Computed values

formula, space group, case, functional, remark, highest-frequency Γ mode without LO–TO splitting [cm-1], measured
ZnScPO, R-3m, -, DFT-PBEsol, without LO-TO splitting, 524, -
Nb2TaTi, F-43m, -, PET-OMat-S (machine-learned potential), without LO-TO splitting, 202, -
Cu2FeCa3O6, C2/m, -, DFT-r2SCAN, without LO-TO splitting, 606, -
Li6PO5I, F-43m, -, r2SCAN+D4, without LO-TO splitting, 1022, -
B3 ZnO, -, -, rigid-ion Morse (force field), without LO-TO splitting, 472, "ZnO (P63mc): highest zone-centre phonon = 551.7 cm⁻¹ (single crystal, 10 K, inelastic neutron scattering)"
CuO2F6, P-1, pressure: 1 GPa, rVV10, without LO-TO splitting, 1680, -
InCoSi, P21/m, "(010) plane strained biaxially by +3%, remaining dimensions unchanged", DFT-PBEsol, without LO-TO splitting, 381, -
LiAgAl2S4, I-4, on the lattice of LiAgAl2Se4, PET-MAD-S 1.6 (machine-learned potential), without LO-TO splitting, 382, -
Zn3Mg2Se4Te, Imm2, -, DFT-r2SCAN, without LO-TO splitting, 333, -
CaSrO2, P4/mmm, fixed CaCdO2 cell, DFT (LDA), without LO-TO splitting, 486, -
NaSr2LaSe4, P2/m, -, DFT-PBEsol, without LO-TO splitting, 178, -
CAl4Cl6O, R3m, -, SevenNet-0+D3(BJ) (machine-learned potential), without LO-TO splitting, 2255, -
Zr2HfS2Se4, P3m1, pressure: 1.5 GPa, MACE-MPA-0+D3(BJ) (machine-learned potential), without LO-TO splitting, 317, -
Sr3PBr3, Pm-3m, -, DFT-r2SCAN, without LO-TO splitting, 195, -
CsCl-type GaCo, -, -, SG4, without LO-TO splitting, 248, -
V4CrFe, P4/mmm, +1% biaxial strain in the (001) plane, DFT-r2SCAN, without LO-TO splitting, 342, -
PtIrNiMn, Pmmm, fixed VNiIrPt cell, HISS, doubtful; without LO-TO splitting, 274, -
RhLa2, R-3m, -, optB88-vdW, without LO-TO splitting, 130, -
TlCs4I4Cl, I4, -1.6% uniaxial deformation along [100], DFT-HSE06, without LO-TO splitting, 101, -
InPdCa2N, P4/mmm, -, DFT-HSE06, without LO-TO splitting, 374, -
AlGa4AgTe8, P-42m, -, HISS+SOC, without LO-TO splitting, 326, -
Ag3Zr2, P4/nmm, biaxially strained by +2% in the (100) plane, DFT-r2SCAN, without LO-TO splitting, 212, -
WVGe2Si2, P4mm, -, PET-OMAD-S (machine-learned potential), without LO-TO splitting, 387, -
SrGaH5, F-43m, on the lattice of BaGaH5, DFT-HSE06, without LO-TO splitting, 1836, -